Computed values

- monoclinic ScY5SiSe3S2 (Cm, No. 8): GGA-PBEsol density of states within about 0.4 eV of the Fermi level 0.387 states/eV per atom
- (0 0 1)-oriented monoclinic Y2SrF8 surface (C2, No. 5), 15.4 Å thick film: HSE calculated band gap 8.39 eV
- monoclinic Al2Pd5 (C2/c, No. 15): r²SCAN lattice constant a 12.55 Å, lattice constant b 4.550 Å, lattice constant c 7.215 Å, density 9.526 g/cm³, mean distance to the nearest neighbour 2.539 Å, β of the conventional cell 97.15 °
- Fe5CoNi4, (110) film, about 8 Å thick ({310} on the underlying tetragonal axes), with Pt for the outermost Fe: HSE (remark: doubtful: the cells may be in different spin or electronic states, so their differences needn't come from the stated change) work function 4.57 eV
- SrCaAu2Zn2 (P-3m1), (11-20) surface, 9.0 Å film: BEEF-vdW calculated band gap 0.00 eV
- monoclinic Al4NiSc (P21/m, No. 11), Hg_Al (4-fold site), 1 out of 16: LDA (remark: doubtful: it includes the strain energy of another functional's geometry) substitution energy 0.85 eV
- cristobalite-type GeO2 (P41212, No. 92), Ag_Ge, 1 out of 8: r²SCAN substitution energy 8.11 eV
- (0 1 0)-oriented monoclinic FeMnS3 surface (P21/m, No. 11), 11.3 Å thick film: GGA-PBEsol (remark: doubtful) mean distance to the nearest neighbour 2.183 Å, distance between the film's outermost nuclei 10.16 Å, shortest distance between two atoms 2.084 Å
- Nb5V (C2/m), Mo substituting for Nb (site 3 of 3), 1 in 20: HSE substitution energy -0.31 eV
- CsC2N5 (C2/c), (001) surface, 12.0 Å film: r²SCAN surface energy 0.08 J/m2
- hexagonal BiAuSr (P-6m2, No. 187): GGA-PBEsol volume 29.7 Å³/atom; vs experiment: BiAuSr (P63/mmc): volume 28.80 Å³/atom (diffraction)
- monoclinic FeZr3Si3 (C2/m, No. 12), Co_Fe, 1 out of 6: r²SCAN density of states within about 0.4 eV of the Fermi level 0.487 states/eV per atom